crystal; space group; system; experiment; theory; remark; result
H3Se2; P1; P = 1 GPa; -; B3LYP; -; calculated smallest direct gap 4.201 eV
alpha-PbO2-type SnO2; -; uniaxial strain ε = +1.2% along [001]; SnO2 (Pbcn): band gap 3.74 eV (film, optical transmission); TASK; -; calculated smallest direct gap 2.960 eV
MgLiCuSnSTe3; P1; -; -; evGW@r2SCAN; -; "calculated smallest direct gap 1.559 eV; median energy of the optical transitions 5.215 eV"
Sc2AlBN4; P-6m2; -; -; HSE; -; calculated smallest direct gap 1.470 eV
C2H2N2S2; Pbca; P = 1.5 GPa; -; GW (G0W0@r2SCAN); -; calculated smallest direct gap 4.851 eV
scheelite-type BaWO4; I41/a; C2/c before relaxation; -; r2SCAN50; doubtful: a label or description may not fit the structure that was computed; calculated smallest direct gap 9.549 eV
Ag2ZnSiTe4; I-4; -; -; B3LYP; -; calculated smallest direct gap 1.791 eV
palmierite-type Sr3V2O8; -; uniaxial strain ε = -1.5% along [1-100]; unstrained Sr3V2O8 (R-3m): band gap 3.45 eV (powder, 295 K, UV-visible diffuse reflectance); HSE; -; calculated smallest direct gap 5.429 eV